We ran BEEF-vdW on HgCdSBr (Cmmm) and found that its volume is 30 Å³/atom.

We ran GGA-PBEsol on α-cadmium sulphate and found that its volume is 12 Å³/atom. Experiment gives CdSO4 (Pmn21) a volume of 12.12 Å³/atom (diffraction).

We ran r²SCAN on europium(II) fluoride (No. 225) and found that its volume is 16 Å³/atom. As measured, EuF2 (Fm-3m) has a volume of 16.23 Å³/atom (diffraction).

We ran revPBE+D3 on orthorhombic Zn₂BaAs₂ and found that its volume is 22 Å³/atom. Measurements on it find a volume of 23.19 Å³/atom (diffraction).

When nickel phosphorus trisulfide (No. 12) is calculated with r²SCAN, the volume is 19 Å³/atom.

When YSAG (yttrium scandium aluminum garnet) is calculated with optB86b-vdW, the volume is 12 Å³/atom. Measurements on it find a volume of 11.55 Å³/atom (diffraction).

We ran DFT-LDA on rhodochrosite (MnCO3) (R-3c) and found that its volume is 9 Å³/atom. In the lab, it shows a volume of 10.28 Å³/atom (diffraction).

When HfRh3 (Pm-3m) is calculated with r²SCANh, the volume is 15 Å³/atom. When it is measured, the volume is 14.96 Å³/atom (diffraction).